DFT results

## Ta₂FeZn in P4/mmm, no. 123
DFT (LDA) results
volume: 14.2 Å³ per atom

## C₈H₁₈N₂Te₄ in C2/m, no. 12
r2SCAN+D3(BJ) results
volume: 13.8 Å³ per atom

## Co₄Pd₃Ni₃ in P3m1, no. 156
SevenNet-l3i5 (machine-learned potential) results
volume: 12.5 Å³ per atom

## Al₆NP₃As₂ in Pm, no. 6
MACE-MPA-0+D3(BJ) (machine-learned potential) results
volume: 18.9 Å³ per atom

## Cu₃Ni₂ in P3̄m1, no. 164
DFT (PBEsol) results
volume: 12.3 Å³ per atom

## Fe₆GaTl in P4/mmm, no. 123, -0.75% isotropic strain within the (001) plane
DFT (r2SCAN) results
volume: 13.1 Å³ per atom

## Ga2TeSe in P63mc
PET-MAD-S 1.6+D3(BJ) (machine-learned potential) results
volume: 27.2 Å³ per atom

## TaAl₂C₂ in P6₃/mmc, no. 194
DFT (PBEsol) results
volume: 12.2 Å³ per atom

## Rb₂KNF₆ in Fm3̄m, no. 225
PET-MAD-S 1.6 (machine-learned potential) results
volume: 15.8 Å³ per atom

## Cl in Cmce, no. 64
r2SCAN+D3(BJ) results
volume: 26.0 Å³ per atom
measured: volume = 27.89 Å³/atom (55 K, diffraction)

## HfGeSeTe3 in Cmc21, at 2 GPa
r2SCAN+D3(BJ) results
volume: 26.9 Å³ per atom

## V₁₂PbAs₃ in Fm3̄, no. 202
DFT (r2SCAN) results
volume: 13.7 Å³ per atom